DFT results

SbBPAs in R3m, no. 160 by BLYP -> total DOS at the Fermi energy 0.186 states/eV per atom, Fermi-surface average of vF 6.102 10⁵ m/s
RuZrPb2O6 in P4/mmm, no. 123 by DFT-PBE (remark: doubtful: it includes the strain energy of another functional's geometry) -> E_f -1.63 eV per atom
Mn2SeO4 in Fddd, no. 70 by PBE+U -> unit-cell parameter a 6.346 Å, cell length b 10.47 Å, cell parameter along the c axis 11.19 Å
WTiO5 in Pmn2_1, no. 31 by DFT-PBEsol -> average volume per atom 13.0 A^3/atom
Na2BiAsSnS6 in P3, no. 143 by DFT (LDA) -> calculated energy band gap 0.83 eV
Al5GaP6 in P31m by PBE+D3 (remark: doubtful: it includes the strain energy of another functional's geometry) -> E_f -0.60 eV per atom
NbMn in R-3m by TPSS -> density of states N(E) averaged over approximately EF ± 0.2 eV 0.972 states/eV per atom, Fermi-surface average of vF 4.549 10⁵ m/s
TaNa2NO6 in R32, no. 155 by PET-OMat-S+D3(BJ) (machine-learned potential) -> average volume per atom 14.3 A^3/atom
LaYBr3Cl3 in P-6, +2.25% biaxial strain in the (0001) plane, other dimensions held by DFT (LDA) (remark: doubtful) -> orientationally averaged effective hole mass (harmonic average) 1.053 m_e
SnSTe, 2D sheet by DFT-PBEsol -> density of states N(E) averaged over approximately EF ± 0.2 eV 0.593 states/eV per atom
PdNi3Ge4 in Pm, at 1.5 GPa by DFT-PBEsol -> calculated energy band gap 0.00 eV
ReMoS3Se in P3m1, no. 156, -1% biaxial strain in the (0001) plane by PBE+D3(BJ) -> density of states N(E) averaged over approximately EF ± 0.2 eV 0.359 states/eV per atom, E_strain 1.921 meV per atom, average in-plane normal stress (+ tensile, − compressive) -1.944 GPa
MgGe3O4 in P4mm by rev-vdW-DF2 -> average volume per atom 15.1 A^3/atom
AlInPAs in P3m1, no. 156 by GFN1-xTB (tight binding) -> average volume per atom 23.6 A^3/atom
BiSnCuAu in P2/m, no. 10, +1.6% uniaxial strain along [010] by DFT-PBE -> density of states N(E) averaged over approximately EF ± 0.2 eV 0.400 states/eV per atom, E_strain 0.641 meV per atom
PbGe7 in P3m1, no. 156 by SevenNet-0 (machine-learned potential) -> average volume per atom 26.3 A^3/atom
hexagonal Gd2O3 in P-3m1 by DFT-PBE (remark: doubtful: it includes the strain energy of another functional's geometry) -> relative total energy (C2/m phase taken as zero) 12.64 meV per atom
zirconium monosilicide (ZrSi) in P6_3/mmc, no. 194, +1.6% biaxial strain in the (0001) plane, other dimensions held by DFT-PBE (remark: doubtful: the k-mesh, or the interpolation on it, may be too coarse) -> density of states N(E) averaged over approximately EF ± 0.2 eV 0.352 states/eV per atom, Fermi-surface average of vF 4.143 10⁵ m/s
CSi2 in Imma, no. 74 by GFN1-xTB (tight binding) -> average volume per atom 15.1 A^3/atom
ordered InCl0.5I0.5 in Amm2, no. 38, -1.5% uniaxial strain along [010] by rev-vdW-DF2 (remark: doubtful: the result may have an error that comes from the set-up or the analysis) -> me* 0.25 m_e
Pd9Pt2Mn in P-3m1, no. 164 by DFT-PBEsol (remark: doubtful) -> density of states N(E) averaged over approximately EF ± 0.4 eV 1.250 states/eV per atom, spin polarization around the Fermi energy 0.62 %
InGaAsN in R3m, no. 160 by PET-OMAD-S (machine-learned potential) -> polycrystalline shear modulus in the Voigt-Reuss-Hill approximation 16.46 GPa, modulus of elasticity (Hill average) 45.94 GPa, elastic constant C11 78.82 GPa, elastic constant C12 59.88 GPa, elastic constant C13 64.23 GPa, elastic constant C33 167.2 GPa
TiMg4SiO8 in P3m1, no. 156 by DFT-PBEsol (remark: doubtful) -> me* 7.53 m_e
wurtzite CdS in P63mc, +1.2% biaxial strain in the (11-20) plane by DFT-PBEsol -> me* 0.12 m_e; vs experimental value: unstrained CdS (wurtzite, P63mc): electron mass = 0.21 m_e (300 K)
ordered W0.5Mo0.5Si2 in C2/m, no. 12, -4.5% biaxial strain in the (001) plane by LDA (VWN) -> density of states N(E) averaged over approximately EF ± 0.2 eV 0.112 states/eV per atom
Cd6SeTe5 in P-3m1, no. 164 by DFT-PBEsol (remark: doubtful) -> density of states N(E) averaged over approximately EF ± 0.4 eV 0.309 states/eV per atom
ordered GaSe0.875S0.125 in Pm, no. 6 by HSE06@PBE -> calculated energy band gap 1.78 eV
RuNbN2 in P-6, no. 174 by rSCAN -> density of states N(E) averaged over approximately EF ± 0.4 eV 0.584 states/eV per atom
Zn3Hg5S4Se4 in Cm, no. 8 by PET-MAD-S 1.6 (machine-learned potential) -> lowest optical phonon frequency at Γ (imaginary shown as negative) 11.54 cm⁻¹
hexagonal close-packed titanium by DFT (LDA) -> average volume per atom 16.2 A^3/atom; vs experimental value: volume = 17.66 Å³/atom (diffraction)
MnAs2O6 in P-31m, no. 162 by DFT-PBE -> elastic constant C44 38.25 GPa, maximum spin magnetic moment on a single atom 4.519 μB, Poisson's ratio (Voigt–Reuss–Hill average) 0.298, isotropic aggregate VP 6.552 km/s, aggregate shear-wave velocity VS 3.511 km/s, Debye characteristic temperature from elastic data 526.9 K
Mg2GeTiO6 in Cc, no. 9 by DFT-r2SCAN -> average volume per atom 12.0 A^3/atom